DFT results

## Ge3Si2C (Cm)
GGA-PBEsol results
density of states within about 0.4 eV of the Fermi level: 0.102 states/eV per atom

## chalcopyrite MgSiN2, neutral vacant N site (Va_N), supercell size: 32 atoms
PBE0 results
remark: doubtful: the moment doesn't fit the electron count, so bands are partly filled on this k-mesh
computed widest gap near the Fermi level: 2.098 eV
computed gap between filled and empty levels: 0.000 eV
net spin moment of the cell: 0.750 μB
largest spin moment on one atom: 0.101 μB
measured: undoped MgSiN2 (wurtzite-type superstructure, orthorhombic, Pna21): band gap 5.6 eV (powder, X-ray absorption and emission spectroscopy)

## GeC (P-6m2)
rev-vdW-DF2 results
lowest optical phonon at the zone centre (negative if imaginary): 20.70 cm⁻¹

## Ti3CrN4 (Pm-3m), W-on-Cr substitution (W_Cr), 1 in every 4 substituted
GGA-PBEsol results
lattice constant a: 4.191 Å
mean distance from the doped site to its 6 nearest neighbours: 2.143 Å
change in volume per atom: 1.056 %

## Ga3AlN4 (Pm), O substituting for N (site 3 of 4), 1 in 16
GGA-PBE results
lattice constant a: 5.230 Å
lattice constant b: 3.209 Å
lattice constant c: 5.555 Å
mean distance from the doped site to its 4 nearest neighbours: 2.040 Å
change in volume per atom: 1.465 %

## W3MoSe8 (Pm)
GGA-PBE results
remark: doubtful: it includes the strain energy of another functional's geometry
energy of formation: -0.47 eV per atom

## Sn3Ge4Si5 (P3m1), neutral vacant Si site (Va_Si) (site 4 of 5), 36 atoms per supercell, pure elements as reference
GGA-PBEsol results
defect formation energy: 2.79 eV

## YHg(110) (Pm-3m), film 7.8 angstroms in thickness
GGA-PBEsol results
density of states within about 0.2 eV of the Fermi level: 1.075 states/eV per atom

## NbInN2 (P4/mmm)
GGA-PBE results
volume: 12.3 Å³ per atom

## WMoSi4 (P4/mmm), (110) surface, 9.1 Å film
GGA-PBE results
surface energy: 2.20 J/m²

## B1 AgCl
PET-OMAD-S (machine-learned potential) results
longitudinal speed of sound in a polycrystal: 3.297 km/s
transverse speed of sound in a polycrystal: 1.163 km/s
elastic Debye temperature: 144.6 K
measured: longitudinal speed of sound 3.114 km/s (rock salt, 295 K, Hill average of single-crystal elastic constants, ultrasonic pulse), transverse speed of sound 1.194 km/s (rock salt, 293 K, Hill average of single-crystal constants, ultrasonic pulse), Debye temperature 183 K

## CoRuAl2 (Fm-3m), neutral Ru vacancy, 32-atom cell
GGA-PBE results
remark: doubtful
density of states within about 0.4 eV of the Fermi level: 0.545 states/eV per atom

## Pb2TeSe (Pmc21), (110) surface, 6.4 Å film
GGA-PBEsol results
electron affinity: 3.52 eV

## ordered InSe0.5S0.5, sheet
WC results
ionization potential: 6.07 eV

## cubic SrSnO3
r²SCAN results
computed band gap: 1.65 eV
measured: SrSnO3 (Pnma): band gap 4.1 eV

## InGa2Al3P6 (Cm)
rev-vdW-DF2 results
remark: doubtful: it includes the strain energy of another functional's geometry
energy of mixing from GaAlP2 and InAlP2 in the R3m structure: -1.651 meV/atom